Computed values

At the DFT-PBEsol level, ordered InSb₀.₅As₀.₅ (P4̄m2) shows a volume per atom of 31.1 Å³ per atom.

According to MACE-MPA-0 (machine-learned potential), MnPtNiGa (F-43m) has a minimum optical phonon frequency ω_min at the Γ point (imaginary modes negative) of 121.4 cm^-1.

At the PET-OMat-S (machine-learned potential) level, AlInPAs (Pmm2) (biaxially strained by +1.5% in the (001) plane) shows a strain energy of 3.156 meV/atom and an average in-plane normal stress (+ tensile, − compressive) of 1.354 GPa.

According to DFT-PBE, GeZnTe2 (I4/mcm) has a formation energy per atom of 0.10 eV/atom.

According to Stillinger-Weber (force field), Cd₇S₅Se₂ (R3m) (-4.5% biaxial strain parallel to (0001), zero out-of-plane strain) has a strain energy of 50.46 meV/atom and an average in-plane normal stress (+ tensile, − compressive) of -7.513 GPa.

At the DFT (LDA) level, ordered Sc₀.₆Al₀.₄N (C2/m) (biaxially strained by +3% in the (100) plane) shows a calculated energy band gap of 0.35 eV.

According to GW (G0W0 from PBE), Ca3SbN (Pm-3m) (-1% uniaxial strain along [110]) has a calculated lowest direct band-gap energy E_dir of 0.767 eV.

At the PBE+U level, BiMn2VO7 (Cm) (-2% biaxial strain in the (001) plane) shows a magnetic moment per atom of 0.73 μ_B/atom.

At the DFT-r2SCAN level, copper thiogallate (R3̄m) (biaxially strained by +1.5% in the (0001) plane) shows a volume per atom of 15.9 Å³ per atom. As measured, unstrained CuGaS2 (I-42d) has a volume of 18.72 Å³/atom (diffraction).

According to DFT-PBEsol, WMoSe2Te2 (P3m1) has a calculated energy band gap of 0.50 eV.

According to DFT-PBE, VTa₃Ti₄C₈ (C2/m) (under uniaxial strain of -2.4% in the [001] direction) (remark: doubtful: the average over energy may be far from the value at the Fermi level itself, and can even change the other way) has a near-Fermi-level density of states (DOS, window half-width ≈ 0.4 eV) of 0.342 states/eV per atom.

At the DFT (LDA) level, PbAlS2F (P4/mmm) (remark: without LO-TO splitting) shows a highest optical phonon frequency at Γ of 503 cm^-1.

At the DFT-PBE level, Au₃TlO₂ (P3̄m1) shows a volume per atom of 22.6 Å³ per atom.

At the DFT-PBEsol level, Ti₃MnLa₂O₁₀ (I4̄m2) shows a magnetic moment per atom of 0.31 μ_B/atom.

At the revTPSS level, Al₃AuHf₂ (R3̄m) shows a near-Fermi-level density of states (DOS, window half-width ≈ 0.2 eV) of 0.675 states/eV per atom.

According to DFT-PBEsol, Mo3CrN4 (C2/m) (+0.5% uniaxial strain along [0001]) has a longest Mo–neighbour distance in the first coordination sphere of 2.160 angstrom and an average transverse strain of -0.147 %.

According to DFT-PBE, TiYO₃ (Pm3̄m) has a near-Fermi-level density of states (DOS, window half-width ≈ 0.2 eV) of 0.393 states/eV per atom, an isotropic shear modulus μ (Hill approximation) of 58.90 GPa, a Hill Young's modulus E_H of 160.0 GPa, a c11 of 340.5 GPa, a c12 of 111.9 GPa and a c44 of 36.52 GPa.

According to DFT-PBE, Al₇SrKGe (P4mm) has a ρ of 2.866 g/cc, an average distance from each atom to its closest neighbor of 2.805 angstrom, a lattice constant a of 4.473 angstrom, a c-axis lattice parameter of 11.25 angstrom and a mean distance d_avg of the 16 nearest atoms from the K site of 3.530 angstrom.

According to DFT-HSE06, a two-dimensional structure of gallium chloride has a calculated lowest direct band-gap energy E_dir of 5.572 eV.

At the DFT-PBE level, alpha-ferric fluoride (biaxially strained by +3% in the (0001) plane) shows a magnetic moment per atom of 0.00 μ_B/atom.

At the BLYP level, a sheet of Bi2Te3 shows a minimum optical phonon frequency ω_min at the Γ point (imaginary modes negative) of 32.44 cm^-1.

According to MACE-MPA-0 (machine-learned potential), ordered Ta₀.₅Nb₀.₅Si₂ (P2) has a minimum optical phonon frequency ω_min at the Γ point (imaginary modes negative) of 123.4 cm^-1.

At the PBE+U level, MnNi₂Sr₇O₁₂ (C2) shows a volume per atom of 14.3 Å³ per atom.

At the DFT (LDA) level, rock-salt silver monochloride shows a relative permittivity ε_r (electronic contribution, averaged over directions) of 5.866, a mean long-wavelength refractive index of 2.422 and a double refraction (n_e − n_o) of 0.000. In experiments on it, the electronic permittivity is 3.97 (low temperature) and the refractive index is 2.0105 (at 1500 nm, 297.05 K).

At the DFT-PBE level, a sheet of Sb2SeTe2 (+2% biaxial strain in its plane) (remark: doubtful) shows an electron affinity χ of 4.50 eV.

At the DFT-PBEsol level, TiSiN2O (Cc) shows a volume per atom of 14.1 Å³ per atom.

According to DFT-r2SCAN, cadmium metaarsenate (P3̄1m) has an incompressibility of 154 GPa.

At the DFT-PBE level, Sn₂Cu₃Au₃ (Pmm2) shows a near-Fermi-level density of states (DOS, window half-width ≈ 0.2 eV) of 0.272 states/eV per atom.

According to PET-OMAD-S+D3(BJ) (machine-learned potential), AlBaSiH (P3m1) has a volume per atom of 19.5 Å³ per atom.

According to DFT-PBE, PtNi7Ge7Si (Cm) (-1.6% biaxial strain in the (001) plane) has a calculated energy band gap of 0.00 eV.

At the PET-OMAD-S (machine-learned potential) level, ordered Ta₀.₅Nb₀.₅P (P6̄) shows a volume per atom of 17.6 Å³ per atom.

According to DFT-PBE, YScGaN3 (P3m1) has an electron effective mass m* of 0.37 m_0.